First-principles data

Compound & Space group & Case & Theory & Remark & Result & observed \\
\hline
hexagonal zinc germanium dinitride & P-6m2, #187 & at 6 gigapascals & LDA & - & volume 12 Å³ per atom & ZnGeN2 (Pna21) at ambient pressure: volume = 11.40 Å³/atom (diffraction) \\
cubic Tl₃NbSe₄ & I-43m, #217 & - & PBE & - & calculated minimum direct band gap 2.087 eV & - \\
Cu2O3 & Pn-3m & on the lattice of Ag2O3 & LDA & - & N(E) within ~0.2 eV of EF 1.042 states/eV per atom; highest spin magnetic moment among all atomic sites 0.000 μB & - \\
CaCdCl₄ & - & 2D sheet & PBE+D3(BJ) & - & VBM depth below vacuum 8.1 eV & - \\
orthorhombic Au₃Sb₂Sn & Cmmm, #65 & - & AM05 & - & N(E) within ~0.2 eV of EF 0.478 states/eV per atom & - \\
tetragonal Mg₂LiNi₃In₂ & P-4m2, #115 & - & r2SCAN+rVV10 & - & D(EF) 0.479 states/eV per atom & - \\
CoTiNiAl & Pmmm & - & PBEsol & - & density 6.576 g/cm3; mean distance to the closest neighbouring atom 2.481 Å; a 2.830 Å; lattice parameter b 4.076 Å; unit-cell parameter c 4.214 Å; ⟨d⟩ from the Ti site to its 12 NNs 2.633 Å & - \\
trigonal Cd₂ZnS₂Se & P3m1, #156 & - & PBE & - & compression modulus 53 GPa & - \\
tetragonal Ti₂ZrCN₂ & I4/mmm, #139 & -4.5% isotropic strain within the (110) plane & r2SCAN & - & N(E) within ~0.2 eV of EF 0.339 states/eV per atom; strain energy per atom 101.4 meV atom⁻¹; average in-plane normal stress (+ tensile, − compressive) -37.24 GPa & - \\
Sn2SSe & P4/mmm & on the lattice of Cd2SSe & HSEsol & doubtful: the step to a band edge, which was taken from another method's bands, may not hold here & calculated band gap Eg 0.0 eV & - \\
hexagonal Sr₂AgAuP₂ & P-6m2, #187 & - & PBE & - & calculated band gap Eg 0.0 eV & - \\
orthorhombic HfNbVTiO₈ & Pmmm, #47 & - & r2SCAN & - & calculated band gap Eg 0.0 eV & - \\
orthorhombic K₄CuCrS₄ & I222, #23 & -1% isotropic strain within the (001) plane & PBEsol & - & a 5.935 Å; lattice parameter b 6.509 Å; unit-cell parameter c 12.77 Å; density 2.695 g/cm3; mean distance to the closest neighbouring atom 2.641 Å; shortest S nearest-neighbour distance 2.278 Å & - \\
orthorhombic PbTiO₂S & Amm2, #38 & at 12 gigapascals & HSE03 & - & calculated band gap Eg 1.2 eV & - \\
tetragonal CSi₅N₈ & I-4, #82 & - & PET-MAD-S 1.6 (machine-learned potential) & - & C44 234.9 GPa; Voigt-Reuss-Hill Poisson ratio ν_VRH 0.241; estimated Vickers hardness (empirical correlation) 26.47 GPa; polycrystalline longitudinal sound velocity 12.05 km/s; transverse acoustic velocity vT in polycrystalline form 7.042 km/s; ΘD (elastic) 1123 K & - \\
PbSiCSn & P3m1 & - & PET-MAD-S 1.6 (machine-learned potential) & - & formation enthalpy 0.7 eV per atom & - \\